Computed values

Compound & Symmetry & System & Functional & Remark & EA [eV] & lab value \\
\hline
barium monosulfide (BaS) & #194 & (11-20) surface plane, 8.7 Å thin film & HSE06@PBE & - & 1.62 & BaS (cubic, Fm-3m): electron affinity 0.84 eV (800 K) \\
alpha-cristobalite silicon(IV) oxide & #96 & (001) surface plane, 5.3 Å thin film & HSE06@PBE & - & 3.82 & SiO2 (phase not stated): electron affinity 0.9 eV \\
InAl$_{2}$BP$_{4}$ & #156 & (11-20) surface plane, 9.4 Å thin film & r2SCAN & - & 3.97 & - \\
rutile tin(IV) oxide & - & (100) surface plane, 9.7 Å thin film & PBE & - & 6.57 & SnO2 (P42/mnm): electron affinity 4.9 eV \\
GST-124 (GeSb$_{2}$Te$_{4}$) & - & sheet & BLYP & doubtful & 3.82 & - \\
rock-salt lead monoselenide & - & (001) surface plane, 15.3 Å thin film & PBE & - & 3.77 & PbSe (Fm-3m): electron affinity 4.2 eV \\
ordered In$_{0.6}$Al$_{0.4}$As$_{0.4}$Sb$_{0.6}$ & #160 & (11-20) surface plane, 6.7 Å thin film & PBE & - & 4.51 & - \\
CdSnS$_{3}$ & #148 & (11-20) surface plane, 6.6 Å thin film & PBEsol & - & 4.75 & - \\
RbAuI$_{3}$ & #12 & (100) surface plane, 11.7 Å thin film & r2SCAN & - & 4.48 & - \\
Na3I2Br & P-6m2 & (11-20) surface, 8.6 Å film & HSE06 & - & 2.25 & - \\
Mg3ZnO4 & P4/mmm & (110) surface, 4.2 Å film & PBEsol & - & 2.56 & - \\
β-gallium mononitride & - & (110) surface plane, 7.9 Å thin film & PBEsol+D3(BJ) & - & 4.21 & GaN (P63mc): electron affinity 4.1 eV \\
BiSb$_{3}$S$_{3}$Te$_{3}$ & - & neutral S-on-Te antisite (S$_{Te}$) (site 1 of 3) in a sheet, 20 atoms/cell & HSE06@PBE & doubtful & 4.75 & - \\
ordered In$_{0.6}$Al$_{0.4}$P$_{0.8}$Sb$_{0.2}$ & #8 & (010) surface plane, 4.1 Å thin film & PBEsol & - & 3.88 & - \\
orthorhombic MgSiN2 & Pna21 & (010) surface, 9.7 Å film & PBEsol & - & 2.61 & - \\
AlN & Fm-3m & (001) surface, 10.1 Å film & PBEsol & - & 1.47 & AlN (phase not stated): electron affinity 1.9 eV (clean surface, approximate) \\
AsP & #160 & (11-20) surface plane, 5.4 Å thin film & LDA & - & 4.92 & - \\
SiGe & C2/m & (001) surface, 13.4 Å film, hydrogen-capped & PBEsol & - & 3.80 & - \\
ordered W$_{0.5}$Mo$_{0.5}$O$_{3}$ & #38 & sheet, layer count 1 & rev-vdW-DF2 & doubtful & 8.84 & - \\
FeTa2O6 & P42/mnm & (100) surface, 7.2 Å film & r2SCAN & - & 4.88 & - \\
ordered HfSe$_{1.5}$S$_{0.5}$ & - & sheet & PBEsol & - & 5.11 & - \\
monoclinic strontium chromate(VI) & - & (001) surface plane, 10.3 Å thin film & PBEsol & doubtful & 4.85 & - \\
Ga$_{5}$Sb$_{4}$Bi & #160 & (11-20) surface plane, 6.6 Å thin film & PBE & - & 4.43 & - \\
Ga$_{6}$AsP$_{2}$Sb$_{3}$ & #157 & (10-10) surface plane, 12.5 Å thin film & r2SCAN & - & 3.99 & - \\
BeZn$_{2}$SSe$_{2}$ & #156 & (11-20) surface plane, 9.5 Å thin film & r2SCAN & - & 3.22 & - \\
ordered WS$_{0.5}$SeTe$_{0.5}$ & #8 & sheet, number of layers: 2 & LDA & doubtful & 3.65 & - \\
InGaN2 & P3m1 & (11-20) surface, 6.7 Å film & HSE06@PBE & - & 4.39 & - \\
beta-Ga2O3 & C2/m & (100) surface, 18.2 Å film & r2SCAN & - & 4.79 & electron affinity 4 eV (single crystal, (100) face, photoemission spectroscopy) \\
MgZn3O4 & Cm & (010) surface, 6.6 Å film & HSE06@PBE & - & 3.94 & - \\
ferroelectric lithium metaniobate & - & (11-20) surface plane, 7.6 Å thin film & HSE06@PBE & - & 3.63 & LiNbO3 (R3c): electron affinity 1.5 eV \\
ordered Mg$_{0.5}$Zn$_{0.5}$S$_{0.5}$Se$_{0.5}$ & #156 & (11-20) surface plane, 4.0 Å thin film & RPBE+D3 & - & 3.11 & - \\
MgTe & - & (10-10) film, about 12 Å thick, with Se for the outermost Te & HSE06@PBE & - & 3.19 & - \\